Simulation summary

* ScIn2AlN4 in Pmm2: DFT-PBEsol calculated smallest direct gap 1.270 eV
* trigonal FeGa₂S₄: DFT-HSE06 calculated smallest direct gap 2.643 eV
* MgCN₂ in R-3m, No. 166, uniaxial [0001] strain of +1%: GLLB-SC calculated smallest direct gap 7.188 eV
* ScSI in R-3m, No. 166, constrained to the YSI lattice: optB88-vdW calculated smallest direct gap 1.919 eV
* AlHfNbO₆ in P-31c, No. 163: DFT-HSE06 calculated smallest direct gap 4.267 eV
* MgTl₂SiSe₄ in I-42m, No. 121, +2% biaxial strain parallel to (001), zero out-of-plane strain: DFT-r2SCAN calculated smallest direct gap 1.127 eV
* BeZn₃S₂Se₂ in Amm2, No. 38: evGW0@PBEsol calculated smallest direct gap 3.343 eV
* Cu₂InAlSe₄ in I-42m, No. 121: evGW@r2SCAN calculated smallest direct gap 0.851 eV
* Mg₂CdZnTe₄ in P-4m2, No. 115, under 1.5 GPa pressure: WC calculated smallest direct gap 1.474 eV
* zincblende MgSe in F-43m, No. 216, under +3.6% shear between [001] and [110]: mBJ calculated smallest direct gap 3.918 eV [observed: unstrained MgSe (zinc blende, F-43m): band gap 4.05 eV (300 K)]
* KNaGe₂H₆ in Pm, No. 6: SCAN0 calculated smallest direct gap 3.784 eV
* SrMoSe4 in I41/a: GW (G₀W₀@HSE06) calculated smallest direct gap 1.487 eV
* Ga₂SeTe₂ in Imm2, No. 44, ε_biax = +3% in the (001) plane: LC-ωPBE calculated smallest direct gap 6.267 eV [observed: unstrained Ga2SeTe2 (defect zincblende with ordered vacancy planes, F-43m): band gap 1.22 eV (optical transmission and reflectance)]
* Ca₂NCl in P6₃/mmc, No. 194: GW (G₀W₀@PBE) calculated smallest direct gap 3.830 eV
* Sr₂TeI₂ in P-3m1, No. 164, ε_biax = +1% in the (0001) plane: HSE06+D3 calculated smallest direct gap 4.147 eV, energy relative to the unstrained cell 0.776 meV/atom, mean in-plane stress, positive in tension 0.356 GPa
* MgHfIrTl in F-43m, No. 216: DD-r2SCANH calculated smallest direct gap 1.405 eV
* Rb₂AgCuTe₂ in P-6m2, No. 187, constrained to the K₂AgCuTe₂ lattice: DFT-PBEsol calculated smallest direct gap 0.514 eV
* B1 MgTe, ε_biax = +3% in the (111) plane: DFT-r2SCAN calculated smallest direct gap 2.446 eV [observed: unstrained MgTe (F-43m): band gap 3.6 eV]
* CaS in P6₃/mmc, No. 194: DFT-HSE06 calculated smallest direct gap 3.948 eV [observed: CaS (phase not stated): smallest direct gap 5.34 eV (2 K, at X)]
* FrAgCu₂Se₂ in C2/m, No. 12, +2% biaxial strain parallel to (010), zero out-of-plane strain: DD-PBE0 calculated smallest direct gap 3.237 eV
* Mg4Zn2S4TeSe in Cm, +4.5% shear strain between [001] and [010]: M06-HF calculated smallest direct gap 7.823 eV
* Ge₄S₂SeTe in Cm, No. 8: B3LYP calculated smallest direct gap 1.007 eV
* Ge₇Si₃ in R3m, No. 160, ε_biax = +0.8% in the (11-20) plane: DFT-PBEsol calculated smallest direct gap 0.416 eV
* Rb2PBr5 in I4mm: HISS calculated smallest direct gap 3.782 eV, hole mass (harmonic mean over directions) 1.693 m_e, shear modulus (Hill average) 5.91 GPa, Young's modulus (Hill average) 14.88 GPa, elastic constant C11 17.93 GPa, elastic constant C12 5.22 GPa
* Al3Ga2Sb2As3 in Cm, +1% biaxial strain in the (001) plane, other dimensions held: HISS calculated smallest direct gap 1.940 eV, energy relative to the unstrained cell 2.614 meV/atom, mean in-plane stress, positive in tension 1.646 GPa
* Na₂Li₂SnO₄ in C2/m, No. 12, +3% [100] uniaxial strain, lateral dimensions fixed: DFT-HSE06 calculated smallest direct gap 3.744 eV
* Al₄N₃P in Cm, No. 8, under +0.75% shear between [010] and [100]: DFT-HSE06 calculated smallest direct gap 1.300 eV, energy relative to the unstrained cell 0.201 meV/atom, shear stress 0.685 GPa
* MgCd2HgSeTe3 in Cm: r2SCAN+D4 calculated smallest direct gap 0.877 eV
* Cu₆SnWSe₄S₄ in Imm2, No. 44: DFT-HSE06 calculated smallest direct gap 1.396 eV
* MgSeO4 in Pmn21: MN12-SX calculated smallest direct gap 5.859 eV
* YTaO₄ in P2/c, No. 13, constrained to the LaTaO₄ lattice: DFT-HSE06 calculated smallest direct gap 5.863 eV [observed: unstrained YTaO4 (C2/c): band gap 5.0 eV (transmittance)]
* ScBiS3 in R3c, +0.8% uniaxial strain along [1-100]: r2SCANh calculated smallest direct gap 2.501 eV, energy relative to the unstrained cell 0.311 meV/atom, uniaxial stress, positive in tension 0.516 GPa